Pd<sub>3</sub>Pb (space group Pm-3m) by PBEsol -> average volume per atom 16.4 A^3/atom; vs observed: volume 16.16 Å³/atom (diffraction)
Cu2Mo2Te5 (space group P-3) by r²SCAN+rVV10 -> formation energy from the elements -0.18 eV per atom
YHfGe<sub>2</sub>N<sub>5</sub> (space group Cmme) by r2SCAN -> average volume per atom 12.7 A^3/atom
CdPo (space group P63mc) by r2SCAN -> calculated density 6.93 g/cc, ΔE vs. competing phases -215 meV/atom, cohesion energy 1.98 eV per atom, Fermi-level density of states 0.00 per eV per atom; vs observed: CdPo (sphalerite, F-43m): density 7.2 g/cm³
Ba<sub>2</sub>OsC<sub>2</sub> (space group Cmcm) by r2SCAN -> formation energy from the elements 0.10 eV per atom
Sr<sub>3</sub>La<sub>2</sub>As<sub>4</sub> (space group P2<sub>1</sub>/c) by r2SCAN -> calculated density 5.19 g/cc, ΔE vs. competing phases 44 meV/atom, cohesion energy 4.28 eV per atom
NiRh<sub>2</sub>Sb<sub>3</sub> (space group P2<sub>1</sub>/m) by r²SCAN+rVV10 -> average volume per atom 17.9 A^3/atom
BeMn<sub>2</sub>F<sub>6</sub> (space group Pnma), double counting: following, bands: r2scan, kelvin: 600 by r²SCAN+DMFT at 600 K, paramagnetic -> largest screened local moment along one axis from paramagnetic DMFT 4.93 Bohr magnetons, largest DMFT instantaneous local moment m<sub>inst</sub> along the spin quantisation axis 4.94 Bohr magnetons
LiMgZnAlTe<sub>4</sub> (space group I-4) by HSE06 -> theoretical band gap 3.06 eV
CuWNO6 (space group P-1) by r²SCAN+rVV10 -> calculated density 5.52 g/cc, ΔE vs. competing phases 72 meV/atom, cohesion energy 5.07 eV per atom
antiperovskite Mn<sub>3</sub>CuN (310) surface by r2SCAN -> specific surface energy 1.74 J/m2
V<sub>2</sub>WO<sub>7</sub> (space group P2<sub>1</sub>/c) by r²SCAN+U+rVV10 -> formation energy from the elements -2.34 eV per atom